DFT results

We ran r2SCAN+rVV10 on the (112) facet of AlZnPS (space group Pmm2) and found that its surface energy is 0.90 J/m2.
We ran G0W0 from PBEsol on Co3B (space group I-4) and found that its lifetime of electrons at 2 eV by G0W0 from PBEsol is 2.8 fs, its inelastic mean free path of electrons at 2 eV by G0W0 from PBEsol is 0.9 nm, its inelastic mean free path of electrons at 5 eV by G0W0 from PBEsol is 0.4 nm, its lifetime of holes at 2 eV by G0W0 from PBEsol is 2.2 fs, its inelastic mean free path of holes at 2 eV by G0W0 from PBEsol is 0.2 nm and its ratio of majority to minority electrons' paths at 2 eV by G0W0 from PBEsol is 4.4.
We ran r2SCAN+rVV10 on LiSr2ReO6 (space group I4/m) and found that its density is 6.43 g/cm³, its energy above competing phases is -34 meV/atom and its cohesive energy is 5.69 eV/atom.
As measured, AlSb (F-43m) has a thermal conductivity of 57 W/(m K) (300 K, handbook value) and a thermal conductivity of 0.6 W/(cm K) (298 K, lattice part). When zinc-blende AlSb is calculated with r2SCAN meta-GGA, the lattice thermal conductivity along a at 300 K by the Boltzmann equation in r2SCAN is 61.35 W/(m K), the lattice thermal conductivity along b at 300 K by the Boltzmann equation in r2SCAN is 61.35 W/(m K), the lattice thermal conductivity along c at 300 K by the Boltzmann equation in r2SCAN is 61.35 W/(m K), the free path beyond which half of the heat is carried at 300 K by the Boltzmann equation in r2SCAN is 342.5 nm, the mean lattice thermal conductivity with one isotope of each element at 300 K by the Boltzmann equation in r2SCAN is 64.85 W/(m K) and the share of the heat-carrying phonons' scattering that is by four-phonon collisions at 300 K by the Boltzmann equation in r2SCAN is 23.6 %.
We ran HSE06 hybrid DFT on Sn3SrS4 (space group Pm) and found that its computed least direct gap is 1.15 eV.
We ran DD-r2SCANH with spin-orbit coupling on perovskite RhScO3 and found that its excess of the least direct gap over the band gap by DD-r2SCANH is 0.01 eV.
When InScS3 (space group Cmc21) is calculated with HSE06+D3, the computed band gap is 2.00 eV.
We ran r2SCAN meta-GGA on MnPt5 (space group Cmmm) and found that its density is 18.89 g/cm³, its energy above competing phases is -4 meV/atom, its cohesive energy is 5.63 eV/atom and its states at Fermi level is 0.77 per eV per atom.